Simulation summary

crystal	symmetry	system	method	remark	result	observed
tetragonal ordered Ba0.5Sr0.5TiO3	P4/mmm, tetragonal	biaxially strained by -1.5% in the (110) plane	r²SCAN	-	lattice constant a 3.945 Å; lattice constant c 7.791 Å; density 5.710 g/cm³; mean distance to the nearest neighbour 2.110 Å; shortest distance from O to its first shell of neighbours 1.914 Å; longest distance from O to its first shell of neighbours 1.982 Å	-
tetragonal ordered Sc0.5Ga0.5N	P4/mmm, tetragonal	uniaxial [100] strain of -0.8%	GGA-PBEsol	-	energy relative to the unstrained cell 0.833 meV/atom; uniaxial stress, positive in tension -3.091 GPa	-
tetragonal HfCaO2I2	P4mm, tetragonal	P = 2 GPa	HSE06@PBE	-	calculated band gap 2.12 eV	-
PdAuSn8	C222	-	GGA-PBEsol	-	volume 24.2 Å³/atom	-
tetragonal ordered GaP0.4As0.6	I-4m2, tetragonal	uniaxial [100] strain of +0.5%	GGA-PBE	-	hole mass (harmonic mean over directions) 0.110 m_e; energy relative to the unstrained cell 0.165 meV/atom; uniaxial stress, positive in tension 0.565 GPa	-
cubic perovskite TiSrO3	-	uniaxial [111] strain of +1.5%	GGA-PBEsol	doubtful	hole mass (harmonic mean over directions) 1.152 m_e	-
tetragonal AuIn3 intermetallic	I4/mmm, tetragonal	-	optB88-vdW	-	volume 24.5 Å³/atom	-
HfSSe	R3m	+1.2% uniaxial strain along [1-100]	PBE+D3(BJ)	-	energy relative to the unstrained cell 1.184 meV/atom; uniaxial stress, positive in tension 1.446 GPa	-
tetragonal ordered Mg0.75Zn0.25O	P4/mmm, tetragonal	uniaxial [001] strain of -1.5%	PET-OMAD-S (machine-learned potential)	-	volume 9.4 Å³/atom	-
hexagonal ordered Ge1.5Si1.5N4	P-6, hexagonal	-	GGA-PBE	doubtful	hole mass (harmonic mean over directions) 4.410 m_e	-
orthorhombic ordered Si0.75Ge0.25O2	Pmmm, orthorhombic	uniaxial [100] strain of +1.5%	LDA	-	calculated smallest direct gap 3.666 eV	-
Ti3W2Al11	P4mm	-	EAM (force field)	-	shear modulus (Hill average) 25.88 GPa; Young's modulus (Hill average) 69.87 GPa; elastic constant C11 108.6 GPa; elastic constant C12 76.41 GPa; elastic constant C13 63.38 GPa; elastic constant C33 86.38 GPa	-
hexagonal Ti2MoAlC2 (titanium molybdenum aluminum carbide)	P63mc, hexagonal	P = 5 GPa	GGA-PBE	-	density of states within about 0.4 eV of the Fermi level 0.348 states/eV per atom	-
VSe2 (vanadium selenide)	-	2D slab, in-plane εxx = εyy = +0.8%	SevenNet-0 (machine-learned potential)	not the ground state	energy relative to the unstrained cell 0.569 meV/atom; mean in-plane stress, positive in tension 0.351 N/m	-
orthorhombic MgPd3 intermetallic	Cmmm, orthorhombic	uniaxial [001] strain of -3.6%	GGA-PBE	doubtful	energy relative to the unstrained cell 5.916 meV/atom	-
trigonal MoNbS3Se	P3m1, trigonal	uniaxial [1-100] strain of -0.5%	GFN1-xTB (tight binding)	-	calculated band gap 0.00 eV	-
LiNbO3-type ZnGeO3	-	biaxially strained by -1% in the (0001) plane	PBE+D3	-	calculated smallest direct gap 1.261 eV	-
tetragonal GeSn2N4	I-42d, tetragonal	P = 4 GPa	LDA	-	calculated band gap 0.95 eV	-
cubic TiCa2SiO6	Fm-3m, cubic	-	r2SCANh	-	calculated band gap 3.64 eV	-
Al2NAs	P3m1	-	HSE06	-	calculated band gap 0.00 eV	-
tetragonal CuPt intermetallic	P4/mmm, tetragonal	-	rSCAN	-	density of states within about 0.2 eV of the Fermi level 0.772 states/eV per atom; mean Fermi velocity 4.598 10⁵ m/s	-
cubic ZrSrO3	-	-	WC	-	electron effective mass 0.48 m_e	-
hexagonal MoVTe4 (molybdenum vanadium telluride)	P-6m2, hexagonal	-	rev-vdW-DF2	-	volume 25.2 Å³/atom	-
rhombohedral YSc3BN5	R3m, rhombohedral	-	r²SCAN	-	volume 10.8 Å³/atom	-
hexagonal MoB2 (molybdenum boride)	P6/mmm, hexagonal	in the VB2 lattice	r²SCAN	-	bulk modulus 500 GPa	MoB2 (P6/mmm): bulk modulus 317 GPa (powder, synchrotron XRD in a diamond anvil cell to 32.1 GPa)
Zr2Si3O10	C2	-	GGA-PBE	doubtful: it relaxed to a cell whose proportions differ from the given one's by over 8%	volume 27.9 Å³/atom	-
rhombohedral ordered InGa0.5Al0.5O3	R3, rhombohedral	-	GGA-PBE	-	hole mass (harmonic mean over directions) 1.660 m_e; shear modulus (Hill average) 78.73 GPa; Young's modulus (Hill average) 203.3 GPa; elastic constant C11 320.2 GPa; elastic constant C12 142.9 GPa	-
hexagonal CsW3O9 (cesium tungsten oxide)	P6/mmm, hexagonal	P = 7.5 GPa	PET-OMat-S (machine-learned potential)	-	volume 14.1 Å³/atom	-
Sn2Ge7C3	P3m1	-	MACE-MPA-0 (machine-learned potential)	-	lowest optical phonon at the zone centre (negative if imaginary) 23.59 cm⁻¹	-
tetragonal Sr2CeWS6 (strontium cerium tungsten sulfide)	P4/mmm, tetragonal	P = 4 GPa	GGA-PBEsol	-	volume 23.2 Å³/atom	-
NbWHf2O8	Immm	-	MACE-MPA-0 (machine-learned potential)	-	shear modulus (Hill average) 70.01 GPa; Young's modulus (Hill average) 186.2 GPa; Poisson's ratio (Hill average) 0.330; longitudinal speed of sound in a polycrystal 5.785 km/s; transverse speed of sound in a polycrystal 2.915 km/s; elastic Debye temperature 416.1 K	-
trigonal Ga3P2As	P3m1, trigonal	-	GFN1-xTB (tight binding)	-	shear modulus (Hill average) 34.54 GPa; Young's modulus (Hill average) 88.06 GPa; elastic constant C11 116.9 GPa; elastic constant C12 44.05 GPa; elastic constant C13 35.40 GPa; elastic constant C33 122.9 GPa	-